[HSE06] Hf3ZrO8 in Amm2, #38, neutral oxygen vacancy (V_{O}) (site 6 of 6), 24-atom supercell: computed maximum bandgap in the neighbourhood of the Fermi energy = 3.424 eV, computed ε(lowest unoccupied) − ε(highest occupied) = 2.227 eV
[LDA] silver gallium oxide in P3m1, #156, (11-20) face, d_slab = 7.7 Å: electron affinity (EA) = 5.42 eV
[PBE] Al2PAs in R3m, #160, (11-20) face, d_slab = 11.8 Å: ionization potential (IP) = 5.49 eV
[PBE+D4] aluminum antimonide, (110) face, d_slab = 4.4 Å: ionization potential (IP) = 5.26 eV [experiment: ionisation energy = 5.22 eV (single crystal, (110) face, 2e+17 carriers per cm³, 300 K, p-type, photoemission threshold)]
[r2SCAN] SnSi3O8 in Immm, #71: average volume per atom = 8.9 A^3/atom
[PBE+D3(BJ)] SnNb2S6 in C2/m, #12, two-dimensional (2D) nanosheet, number of layers: 1: mean density of states in a window of roughly ±0.2 eV centred on E_F = 0.237 states/eV per atom
[MACE-MPA-0 (machine-learned potential)] Cs2Y2Hg2Se5S in Amm2, #38: bulk modulus = 24 GPa
[PBEsol] LiAlO2 in P41212, (001) surface, 4.7 Å film: surface energy γ = 1.72 J m⁻²
[PBE+D3(BJ)] 1T-vanadium ditelluride in P-3m1, #164, two-dimensional (2D) nanosheet, layer count 3: net magnetization = 0.23 μ_B/atom
[PBEsol+U] titanium monoxide in P-6m2, #187, (11-20) face, d_slab = 7.0 Å (remark: doubtful: it includes the strain energy of another functional's geometry): surface energy γ = 2.38 J m⁻²
[HSE06@PBE] Sb4S3Se3 in Pmc21, #26, two-dimensional (2D) nanosheet, number of layers: 1: computed band gap = 1.63 eV [experiment: Sb4S3Se3 (alloy, Pnma): band gap = 1.33 eV (nanostructure, optical absorption)]
[r2SCAN] InAlO3 in P63/mmc, #194: ΔH_f = -2.55 eV atom⁻¹
[PBE] β-silicon nitride, (0001) face, d_slab = 7.3 Å: mean nearest-neighbor separation = 1.687 Å, separation of the film's two opposite outermost atomic planes = 6.417 Å, minimum atomic pair distance r_min = 1.611 Å
[PBEsol] TaNbO5 in Pmm2, #25, nitrogen on the oxygen site (N_{O}) (site 3 of 6), dopant: N, 5%: M_tot per cell = 1.001 Bohr magnetons
[PBE] MgCdS2 in P4/mmm, #123, (110) face, d_slab = 15.9 Å: ionization potential (IP) = 4.80 eV
[RPBE] Al3Ga5Te2Se2S4, two-dimensional (2D) nanosheet (remark: doubtful): ionization potential (IP) = 5.29 eV
[MACE-MPA-0 (machine-learned potential)] SnGeO4 in I-4m2, #119, (100) face, d_slab = 5.8 Å: surface energy γ = 0.75 J m⁻²
[PBE] HfZr2Se5Te in Cm, #8, two-dimensional (2D) nanosheet, number of layers: 1 (remark: doubtful: it includes the strain energy of another functional's geometry): ΔH_f = -1.31 eV atom⁻¹
[PBEsol] ScInN2 in R-3m, #166, (11-20) face, d_slab = 8.1 Å: mean nearest-neighbor separation = 2.170 Å, separation of the film's two opposite outermost atomic planes = 6.450 Å, minimum atomic pair distance r_min = 2.068 Å
[LDA] Ga2PSb in P3m1, #156, (11-20) face, d_slab = 6.1 Å: ionization potential (IP) = 5.17 eV
[AM05] rock-salt rubidium chloride: computed maximum bandgap in the neighbourhood of the Fermi energy = 5.230 eV, computed ε(lowest unoccupied) − ε(highest occupied) = 5.230 eV [experiment: band gap = 8.3 eV]
[PBE] TiNbAlC in P63mc, #186 (remark: without LO-TO splitting): maximum zone-center phonon frequency (no LO-TO splitting) = 637 1/cm
[vdW-DF-cx] SnGeSe4 in P2/m, #10, two-dimensional (2D) nanosheet, number of layers: 1: electron affinity (EA) = 5.66 eV
[PBEsol] BiSbSe3, sheet (remark: doubtful): electron affinity (EA) = 5.07 eV
[PBE] In3Al2P3As2 in R3m, #160, (11-20) face, d_slab = 8.3 Å: computed band gap = 1.35 eV
[r2SCAN] PtNi2, (001) film, about 12 Å thick ({110} on the underlying cubic axes), with Ru for the outermost Ni: mean density of states in a window of roughly ±0.2 eV centred on E_F = 1.106 states/eV per atom, spin polarisation in the vicinity of the Fermi level = -21.40 %, highest spin magnetic moment among all atomic sites = 1.325 Bohr magnetons
[HSE06] CdMgSSe in P3m1, #156: computed maximum bandgap in the neighbourhood of the Fermi energy = 2.727 eV, computed ε(lowest unoccupied) − ε(highest occupied) = 2.727 eV
[PET-OMAD-S (machine-learned potential)] Pb2SSe in P4/nmm, #129, (100) face, d_slab = 8.6 Å: surface energy γ = 0.33 J m⁻²
[rSCAN] dinickel boride in I4/mcm, #140: mean density of states in a window of roughly ±0.4 eV centred on E_F = 0.561 states/eV per atom
[PBEsol] diplatinum silicide in P-62m, #189, (10-10) face, d_slab = 11.2 Å: surface energy γ = 1.75 J m⁻²
[PET-OMat-S (machine-learned potential)] bismuth telluride, sulfur on the tellurium site (S_{Te}) (6-fold site) in a sheet, 1 of 21 replaced: substitutional energy = -0.12 eV
[LDA] Bi3SbTe3Se3, two-dimensional (2D) nanosheet: mixing energy relative to isostructural Bi3SbTe6 and Bi3SbSe6 sheets = 14.29 meV/atom